First-principles data

crystal & symmetry & case & functional & remark & calculated smallest direct gap [eV] & measured \\
\hline
alpha-cristobalite SiO$_2$ & P4$_1$2$_1$2, No. 92 & +1% uniaxial strain along [001] & HSE06@PBE & - & 7.396 & unstrained SiO2 (P42/mnm): optical gap 8.75 eV (single crystal, 290 K, optical absorption threshold) \\
TiSnO$_4$ & Cmmm, No. 65 & - & HSE06 & - & 3.327 & - \\
CsGeI$_2$Br & Pmmm, No. 47 & -1.6% biaxial strain in the (001) plane & r²SCAN+rVV10 & - & 1.869 & - \\
PbSrTiZrO6 & F-43m & - & PBEsol & - & 2.493 & - \\
GaS & - & sheet, +1.5% uniaxial strain in its plane, at right angles to a shortest lattice vector, other dimensions held & PBEsol & - & 2.648 & - \\
KNbO3 & Amm2 & - & HSE06@PBE & - & 4.628 & - \\
In$_6$Se$_7$ & P2$_1$/m, No. 11 & +0.8% biaxial strain in the (001) plane & r²SCANh & doubtful & 0.718 & unstrained In6Se7 (P21/m): smallest direct gap 0.81 eV (20 K, microthermoreflectance) \\
GeSi$_3$ & R3m, No. 160 & at 1.5 GPa & GW (G0W0 from PBE) & - & 1.741 & - \\
Ga$_6$P$_3$As$_2$Sb & Cm, No. 8 & - & PBEsol & - & 0.263 & - \\
4H-PbI$_2$ & - & - & HSEsol & - & 2.852 & PbI2 (P63mc): band gap 2.54 eV (nanostructure, 6 nm, 4 K, band-edge exciton photoluminescence peak wavelength) \\
AlN & Fm$\bar{3}$m, No. 225 & at 1.5 GPa & GW (G0W0 from PBE) & - & 7.268 & AlN (F-43m): smallest direct gap 5.93 eV (film, spectroscopic ellipsometry) \\
Ba2ZnAs2 & Ibam & - & PBEsol & - & 0.662 & - \\